formula & space group & functional & result & experimental value \\
\hline
Hf-Ti-Ir compound Hf2TiIr3 & Immm, #71 & r²SCAN & Ti quadrupolar coupling magnitude 12.0 MHz; max. NQR freq. (Ti) 2.40 MHz & - \\
calcium scandium zirconium nitride (CaSc2Zr3N6) & C2/m, #12 & r²SCAN & Sc quadrupolar coupling magnitude 1.17 MHz; max. NQR freq. (Sc) 0.227 MHz & - \\
Zr6PdSb2 & P-62m & r²SCAN & Sb quadrupolar coupling magnitude 26.1 MHz; max. NQR freq. (Sb) 7.83 MHz & - \\
lanthanum nickel platinum oxide (La2NiPtO6) & P21/c, #14 & r²SCAN+U & Ni quadrupolar coupling magnitude 2.52 MHz; max. NQR freq. (Ni) 1.31 MHz & - \\
UOBr & R-3m, #166 & r²SCAN+rVV10 & Br quadrupolar coupling magnitude 18.5 MHz; max. NQR freq. (Br) 9.26 MHz & - \\
calcium scandium tantalum oxide (Ca2ScTaO6) & P21/m, #11 & r²SCAN & Ta quadrupolar coupling magnitude 2036 MHz; max. NQR freq. (Ta) 435 MHz & - \\
C5H5BBrF4N & C2/c, #15 & r²SCAN+rVV10 & N quadrupolar coupling magnitude 0.956 MHz; max. NQR freq. (N) 0.853 MHz; V_zz at the Br nucleus 76.4 ×10²¹ V/m²; η_Q(Br) 0.13; Br quadrupolar coupling magnitude 570 MHz; max. NQR freq. (Br) 286 MHz & - \\
Sr-Ca-Au-Al compound SrCaAu2Al2 & P-3m1, #164 & r²SCAN & Ca quadrupolar coupling magnitude 0.221 MHz; max. NQR freq. (Ca) 0.047 MHz; V_zz at the Al nucleus 4.46 ×10²¹ V/m²; η_Q(Al) 0.00; Al quadrupolar coupling magnitude 15.8 MHz; max. NQR freq. (Al) 4.75 MHz & - \\
Ti-Cu-Sn compound TiCuSn & P63mc, #186 & r²SCAN & Cu quadrupolar coupling magnitude 2.04 MHz; max. NQR freq. (Cu) 1.03 MHz; V_zz at the Sn nucleus 8.51 ×10²¹ V/m²; η_Q(Sn) 0.02 & - \\
nickel manganese scandium oxide (NiMnSc2O6) & P21/c, #14 & r²SCAN+U & Mn quadrupolar coupling magnitude 15.9 MHz; max. NQR freq. (Mn) 4.70 MHz; V_zz at the Sc nucleus -4.58 ×10²¹ V/m²; η_Q(Sc) 0.85; Sc quadrupolar coupling magnitude 24.4 MHz; max. NQR freq. (Sc) 4.81 MHz & - \\
Zn-Ga-Al compound Zn3Ga2Al2 & P-1, #2 & r²SCAN & Al quadrupolar coupling magnitude 3.96 MHz; max. NQR freq. (Al) 1.08 MHz & - \\
NbCuSi & I4/mmm & r²SCAN & Cu quadrupolar coupling magnitude 17.5 MHz; max. NQR freq. (Cu) 8.93 MHz; V_zz at the Si nucleus 0.78 ×10²¹ V/m²; η_Q(Si) 0.00 & - \\
magnesium aluminum fluoride (MgAlF5) & C2/c, #15 & r²SCAN & Al quadrupolar coupling magnitude 6.53 MHz; max. NQR freq. (Al) 1.87 MHz & - \\
strontium manganese fluoride (SrMnF6) & R-3, #148 & r²SCAN+U & Mn quadrupolar coupling magnitude 1.95 MHz; max. NQR freq. (Mn) 0.586 MHz; V_zz at the F nucleus 13.6 ×10²¹ V/m²; η_Q(F) 0.10 & - \\
cesium lithium silver chloride (CsLiAg2Cl4) & I-42m, #121 & r²SCAN+rVV10 & Cl quadrupolar coupling magnitude 17.4 MHz; max. NQR freq. (Cl) 9.11 MHz & - \\
Sc-Mg-Pt-In compound Sc5Mg2Pt2In & P4/mbm, #127 & r²SCAN & In quadrupolar coupling magnitude 131 MHz; max. NQR freq. (In) 21.8 MHz & - \\
beryllium cobalt fluoride (Be2CoF6) & C2/c, #15 & r²SCAN+U & Co quadrupolar coupling magnitude 88.5 MHz; max. NQR freq. (Co) 18.3 MHz & - \\
Ca-Pd-Ag-Au compound Ca2Pd2AgAu5 & P4/mbm, #127 & r²SCAN & Pd quadrupolar coupling magnitude 154 MHz; max. NQR freq. (Pd) 44.7 MHz; V_zz at the Ag nucleus -5.22 ×10²¹ V/m²; η_Q(Ag) 0.00 & - \\
celestine (SrSO4) & - & r²SCAN & S quadrupolar coupling magnitude 1.00 MHz; max. NQR freq. (S) 0.563 MHz & quadrupole coupling = 1.31 MHz (for S, for ³³S, by solid-state NMR) \\
langasite-type La3Zn3SbSi2O14 & - & r²SCAN & Zn quadrupolar coupling magnitude 21.0 MHz; max. NQR freq. (Zn) 6.26 MHz; V_zz at the Sb nucleus -0.29 ×10²¹ V/m²; η_Q(Sb) 0.00; Sb quadrupolar coupling magnitude 3.83 MHz; max. NQR freq. (Sb) 1.15 MHz & - \\
Ba5Ge2Sb & I4/mcm & r²SCAN & Sb quadrupolar coupling magnitude 88.2 MHz; max. NQR freq. (Sb) 26.4 MHz & - \\
lithium dysprosium sulfide (LiDyS2) & R-3m, #166 & r²SCAN & S quadrupolar coupling magnitude 0.471 MHz; max. NQR freq. (S) 0.236 MHz & - \\
Sr2Pt4Ga3Sb & P-4m2 & r²SCAN & Sb quadrupolar coupling magnitude 155 MHz; max. NQR freq. (Sb) 46.6 MHz & - \\
manganese zirconium niobium oxide (MnZrNbO6) & P42nm, #102 & r²SCAN+U & Zr quadrupolar coupling magnitude 32.5 MHz; max. NQR freq. (Zr) 9.63 MHz; V_zz at the Nb nucleus -10.3 ×10²¹ V/m²; η_Q(Nb) 0.51; Nb quadrupolar coupling magnitude 79.6 MHz; max. NQR freq. (Nb) 13.0 MHz & - \\